Simulation summary

| Crystal | Symmetry | Case | Method | Remark | Result | expt. |
|---|---|---|---|---|---|---|
| In4S2SeTe | P3m1 | +3% biaxial strain parallel to (0001), zero out-of-plane strain | PBE+D3(BJ) | - | calculated smallest direct gap 0.351 eV | - |
| GeN8Si3Sn2 | Pm | - | PBEsol | - | shortest distance from Sn to its first shell of neighbours 1.963 Å; longest distance from Sn to its first shell of neighbours 2.061 Å | - |
| monoclinic HfO2 | P21/c | - | PET-OMat-S (machine-learned potential) | - | volume 11.7 Å³/atom | volume 11.53 Å³/atom (diffraction) |
| Hf2S5TeZr | P3m1 | (0001) biaxial strain, ε = +1.6% | vdW-DF | doubtful | density of states within about 0.2 eV of the Fermi level 0.136 states/eV per atom | - |
| Fe2O9Se3 | P63/m | uniaxial [0001] strain of +3%, laterally clamped | r2SCAN | not the ground state | net magnetic moment 0.71 μB/atom | - |
| 4H-silicon carbide | - | - | HSE06@PBE | - | calculated band gap 3.19 eV | band gap 3.26 eV (4H, below 5 K) |
| Sr-Bi compound Sr4Bi3 | I-43d | - | PBEsol | doubtful: the average over energy may be far from the value at the Fermi level itself, and can even change the other way | density of states within about 0.4 eV of the Fermi level 0.531 states/eV per atom | - |
| SnSi2CGe2 | P3m1 | - | PET-OMat-S (machine-learned potential) | - | elastic constant C44 34.36 GPa; Poisson's ratio (Hill average) 0.311; Vickers hardness (empirical estimate) 4.877 GPa; longitudinal speed of sound in a polycrystal 5.057 km/s; transverse speed of sound in a polycrystal 2.647 km/s; elastic Debye temperature 325.1 K | - |
| barium silver zirconium telluride BaAg2ZrTe4 | Cmm2 | uniaxially strained by -0.5% along [010] | PBE | - | longest distance from Ba to its first shell of neighbours 3.782 Å; mean transverse strain 0.066 % | - |
| monoclinic Cr3Te4 | - | alternating spin-up and spin-down (010) planes | PBE | doubtful: it includes the strain energy of another functional's geometry | energy relative to the ferromagnetic start 148.4 meV per Cr atom | - |
| Al4HfZrC5 | R3m | - | SevenNet-l3i5 (machine-learned potential) | - | elastic constant C44 117.4 GPa | - |
| rubidium lead tin iodide Rb2PbSnI6 | P4/mmm | - | PET-OMat-S+D3(BJ) (machine-learned potential) | - | volume 48.3 Å³/atom | - |
| yttrium gallium indium nitride YGa2InN4 | P2/m | - | PBE | - | hole mass (harmonic mean over directions) 0.672 m_e | - |
| 15R-zinc sulphide | R3m | (0001) biaxial strain, ε = -2% | Stillinger-Weber (force field) | - | energy relative to the unstrained cell 6.573 meV/atom; mean in-plane stress, positive in tension -3.078 GPa | - |
| yttrium scandium nitride YSc5N6 | P-3m1 | - | PET-OMAD-S (machine-learned potential) | - | elastic constant C44 157.3 GPa | - |
| indium aluminum oxide InAlO3 | R3c | uniaxially strained by +1% along [1-100] | PBEsol | - | mean transverse strain -0.298 % | - |